First-principles data

Compound & Space group & Case & Theory & Computed lowest direct bandgap [eV] & experiment \\
\hline
BiSAt & P2$_1$/m & +3% uniaxial strain along [100] & rVV10 & 1.288 & - \\
YSc$_4$GaN$_6$ & P-3m1 & - & r2SCAN0 & 3.189 & - \\
InAl$_3$P$_3$As & P3m1 & on the lattice of InGa3P3As & DFT-r2SCAN & 2.098 & - \\
InGaAl2N4 & I-42m & +2.4% biaxial strain in the (001) plane & WC & 1.812 & - \\
Al$_5$P$_4$Sb & I-4m2 & - & evGW0@r2SCAN & 1.849 & - \\
cubic AlN & F-43m & +1% biaxial strain in the (001) plane & evGW0@r2SCAN & 6.278 & AlN (F-43m): smallest direct gap = 5.93 eV (film, spectroscopic ellipsometry) \\
SnSi$_5$ & I-4m2 & - & GW (G₀W₀@HSE06) & 0.982 & - \\
Y$_2$Cl$_2$I$_3$Br & P1 & - & DFT (LDA) & 2.757 & - \\
Cs$_2$HgPo$_2$ & C2/m & +1.5% uniaxial strain along [001] & EV93 & 1.504 & - \\
21R-SiC & - & +3.6% uniaxial strain along [1-100], other dimensions held & DSH & 4.078 & unstrained SiC (3C, F-43m): smallest direct gap = 6.0 eV (298 K) \\
B2NP & I-42d & -2% uniaxial strain along [100] & GLLB-SC & 3.490 & - \\
KScO$_2$ & P4/nmm & - & B1WC & 5.128 & - \\
ScAgSe$_2$ & P-42$_1$m & - & DFT-HSE06 & 1.429 & - \\
AgAlSSe & Pm & - & HISS & 1.563 & - \\
4H-SnS$_2$ & - & +1.5% biaxial strain in the (0001) plane & PBEsol+D3 & 1.441 & unstrained SnS2 (CdI2 type (C6), P-3m1): smallest direct gap = 2.88 eV (direct transition, optical absorption) \\
Cs$_2$CaCd$_2$Te$_4$ & C2/m & - & evGW0@r2SCAN & 2.842 & - \\